Simulation summary

According to PBE, an isolated sheet of NbSe₂ (-2.4% in-plane biaxial strain) has a mean density of states in a window of roughly ±0.2 eV centred on EF of 0.869 states/eV per atom, a strain energy of 15.56 meV/atom and an average in-plane stress σ2D (+ tensile, − compressive) of -3.130 N/m.
Experimentally, GaMn3 (I4/mmm) has an ordered moment of 3 μB (powder, for Mn, neutron diffraction). At the revPBE level, D022 GaMn₃ shows a mean density of states in a window of roughly ±0.2 eV centred on EF of 0.802 states/eV per atom, a mean Fermi velocity ⟨vF⟩ of 2.963 10⁵ m/s, a DOS spin polarization near EF of -49.87 % and a maximum local spin moment of 2.651 Bohr magnetons.
At the PBE level, Hf4Zr3Sn (space group Pmm2) (-0.5% uniaxial strain along [010]) shows a mean density of states in a window of roughly ±0.2 eV centred on EF of 0.921 states/eV per atom, a strain energy of 0.244 meV/atom and an axial stress under uniaxial loading (tensile positive) of -0.759 GPa.
According to r²SCAN, CNTaW (space group Pmm2) has a mean density of states in a window of roughly ±0.2 eV centred on EF of 0.082 states/eV per atom.
According to r2SCAN+rVV10, ReSSe (space group R3m) has a mean density of states in a window of roughly ±0.2 eV centred on EF of 0.690 states/eV per atom and a mean Fermi velocity ⟨vF⟩ of 3.526 10⁵ m/s.
At the WC level, NiSe (space group P4₂/mmc) shows a mean density of states in a window of roughly ±0.2 eV centred on EF of 0.385 states/eV per atom and a mean Fermi velocity ⟨vF⟩ of 2.500 10⁵ m/s.
According to optB88-vdW, INbP (space group P-6m2) has a mean density of states in a window of roughly ±0.2 eV centred on EF of 1.095 states/eV per atom.
At the PBEsol level, CeMo2CSi2 (space group P4/mmm) (remark: doubtful) shows a mean density of states in a window of roughly ±0.2 eV centred on EF of 0.786 states/eV per atom.
According to LDA, MoReSSe₃ (space group P3m1) has a mean density of states in a window of roughly ±0.2 eV centred on EF of 0.488 states/eV per atom.
At the PBEsol level, Li3Pb (space group Fm-3m) shows a mean density of states in a window of roughly ±0.2 eV centred on EF of 0.320 states/eV per atom, a mean Fermi velocity ⟨vF⟩ of 8.326 10⁵ m/s, a GH of 18.05 GPa, a modulus of elasticity (Hill average) of 44.55 GPa, a C11 of 36.98 GPa and a C12 of 23.33 GPa.
According to TPSS, C₂Ge₂Si₃Sn (space group P3m1) has a mean density of states in a window of roughly ±0.2 eV centred on EF of 0.203 states/eV per atom.
According to r²SCAN, CN₃Zr₆ (space group R3) (-4.5% equibiaxial strain in (0001), other strain components zero) has a mean density of states in a window of roughly ±0.2 eV centred on EF of 0.575 states/eV per atom, a strain energy of 99.86 meV/atom and an average in-plane stress (tensile positive) of -26.30 GPa.